GaBP2 in P-4m2 | PBE+D3(BJ) | hole mass (harmonic mean over directions) 0.242 m_e
RbAg3Cl4 in Pm-3m | PBEsol | hole mass (harmonic mean over directions) 0.819 m_e | shear modulus (Hill average) 10.39 GPa | Young's modulus (Hill average) 28.64 GPa | highest zone-centre vibration of the computed cell 284.8 cm⁻¹ | Poisson's ratio (Hill average) 0.378 | longitudinal speed of sound in a polycrystal 3.291 km/s
BN in F-43m, +3% biaxial strain in the (110) plane | mBJ | hole mass (harmonic mean over directions) 0.578 m_e
antifluorite Li2O | GLLB-SC | hole mass (harmonic mean over directions) 1.051 m_e
zinc-blende AlAs in F-43m, +1% uniaxial strain along [001], other dimensions held | LDA | hole mass (harmonic mean over directions) 0.218 m_e
TaInN2 in P3m1 | PBE (remark: doubtful: the gap is so narrow that the bands may be inverted) | hole mass (harmonic mean over directions) 0.388 m_e
rock-salt SrS in Fm-3m | PBEsol | hole mass (harmonic mean over directions) 0.502 m_e | shear modulus (Hill average) 34.65 GPa | Young's modulus (Hill average) 85.45 GPa | elastic constant C11 122.9 GPa | elastic constant C12 18.55 GPa
rock-salt AgCl | PBE+D3(BJ) | hole mass (harmonic mean over directions) 0.703 m_e
cristobalite-type BPO4, (100) in-plane biaxial strain of +3%, no out-of-plane cell relaxation | PBEsol | hole mass (harmonic mean over directions) 3.867 m_e | energy relative to the unstrained cell 11.04 meV/atom | mean in-plane stress, positive in tension 5.545 GPa
half-Heusler ZrNiSn | LAK | hole mass (harmonic mean over directions) 0.575 m_e
Ca4S3O in Pm-3m | PBEsol | hole mass (harmonic mean over directions) 0.681 m_e | shear modulus (Hill average) 46.64 GPa | Young's modulus (Hill average) 113.7 GPa | highest zone-centre vibration of the computed cell 302.9 cm⁻¹ | Poisson's ratio (Hill average) 0.219 | longitudinal speed of sound in a polycrystal 6.851 km/s
alpha-Zr2N2S, biaxial ε∥ = -1%, (0001) plane | WC | hole mass (harmonic mean over directions) 0.410 m_e
wurtzite ZnS, biaxial ε∥ = +3%, (0001) plane | PBEsol | hole mass (harmonic mean over directions) 0.370 m_e | energy relative to the unstrained cell 15.13 meV/atom | mean in-plane stress, positive in tension 4.321 GPa; vs experiment: unstrained ZnS (P63mc): hole mass 0.49 m_e (in the basal plane, top)
SnSiO4 in I-4, in the unit cell of GeSiO4 | LDA | hole mass (harmonic mean over directions) 2.763 m_e
MgZn2O3 in I-4m2, +4.5% uniaxial strain along [001] | PBEsol | hole mass (harmonic mean over directions) 0.667 m_e | shear modulus (Hill average) 40.15 GPa | Young's modulus (Hill average) 109.4 GPa | elastic constant C11 210.9 GPa | elastic constant C12 64.46 GPa
YScGaN3 in P3m1 | WC | hole mass (harmonic mean over directions) 0.640 m_e